First-principles data

We ran r2SCAN on SnGaLiS$_4$ [I$\bar{4}$] and found that its static dielectric constant is 7.9.
We ran PBEsol on SnBa$_2$GeO$_6$ [P2$_1$] and found that its static dielectric constant is 11.8.
When chalcopyrite GaAgS$_2$ [I$\bar{4}$2d] ((001) biaxial strain, ε = -3%) is calculated with PBEsol (remark: doubtful), the static dielectric constant is 10.3. In the lab, unstrained GaAgS2 (I-42d) shows a static permittivity of 8.41 (average over crystal directions).
When La$_2$GeMoO$_8$ [I$\bar{4}$] ((001) biaxial strain, ε$_∥$ = +2.4%, ε$_⊥$ = 0) is calculated with PBEsol, the static dielectric constant is 18.9.
We ran PBEsol on Cs2TeBr3Cl3 [Cm] (remark: doubtful: it relaxed to a cell whose proportions differ from the given one's by over 8%) and found that its static dielectric constant is 8.5.
When SnRb$_2$Cl$_6$ [R$\bar{3}$] is calculated with PBEsol, the static dielectric constant is 7.8.
When dolomite-type MgSrC$_2$O$_6$ ((0001) biaxial strain, ε = +1%) is calculated with r2SCAN, the static dielectric constant is 8.9.
We ran r2SCAN+D3(BJ) on AgMgCl$_3$ [R$\bar{3}$] and found that its static dielectric constant is 7.7.
When SrMg2TeO6 [R-3] (at 5 GPa) is calculated with r2SCAN, the static dielectric constant is 10.7.
When dolomite-type CdMgC2O6 [R-3] is calculated with r2SCAN, the static dielectric constant is 7.7.
We ran PBEsol on GaAgC$_4$N$_4$ [P$\bar{4}$3m] and found that its static dielectric constant is 3.1.
We ran PBEsol on CsHS [P2$_1$/m] ((010) biaxial strain, ε = -0.5%) and found that its static dielectric constant is 11.2.
We ran r2SCAN on TiZnF$_6$ [R$\bar{3}$] and found that its static dielectric constant is 8.6.
We ran r2SCAN on Zn$_3$MgS$_3$Se [Amm2] ((001) biaxial strain, ε$_∥$ = -3%, ε$_⊥$ = 0) and found that its static dielectric constant is 7.6.
When WZnCa$_2$O$_6$ [I4/m] is calculated with PBEsol (remark: doubtful: two programs disagree under PBEsol), the static dielectric constant is 74.1.
When ZnMgGeO$_4$ [Imma] is calculated with PBEsol, the static dielectric constant is 11.2.
We ran PBEsol on Ba$_3$SiS$_4$O [R3m] and found that its static dielectric constant is 12.3.
When Na$_2$KPOS$_3$ [Cm] (at p = 0.5 GPa) is calculated with PBEsol, the static dielectric constant is 7.6.
We ran r2SCAN on ScBaGeF [P4/nmm] (remark: doubtful) and found that its static dielectric constant is 18.3.
When SrZnC2O6 [R-3] (+1.5% biaxial strain in the (10-10) plane, other dimensions held) is calculated with PBEsol, the static dielectric constant is 11.9.
We ran r2SCAN on VRbOBr$_4$ [C2] (remark: doubtful) and found that its static dielectric constant is 6.8.
When Ti$_3$GeN$_4$O$_2$ [P1] is calculated with r2SCAN, the static dielectric constant is 10.3.
We ran PBEsol on Ti$_3$HfSi$_2$C$_6$ [P3m1] (remark: doubtful) and found that its static dielectric constant is 25.1.
We ran PBEsol on ZrAl$_2$O$_5$ [Cmcm] (remark: doubtful: two programs disagree under PBEsol) and found that its static dielectric constant is 35.6.
When YLuO$_3$ [P2/m] is calculated with PBEsol, the static dielectric constant is 20.7.
We ran r2SCAN on spinel CdAl2O4 [Fd-3m] and found that its static dielectric constant is 9.2.
We ran PBEsol on beta-TeO$_3$ ((11$\bar{2}$0) biaxial strain, ε$_∥$ = -4.5%, ε$_⊥$ = 0) and found that its static dielectric constant is 13.9.
When PtLaAsO$_6$ [P312] is calculated with r2SCAN, the static dielectric constant is 13.9.
We ran PBEsol on CdLi$_4$N$_2$ [R$\bar{3}$m] and found that its static dielectric constant is 11.1.
When In$_2$Sc$_3$N$_5$ [R$\bar{3}$m] is calculated with PBEsol, the static dielectric constant is 44.2.
When VAlO$_4$ [Fd$\bar{3}$m] is calculated with r2SCAN, the static dielectric constant is 9.9.
We ran PBEsol on LiCaBN2 [I-4m2] and found that its static dielectric constant is 11.1.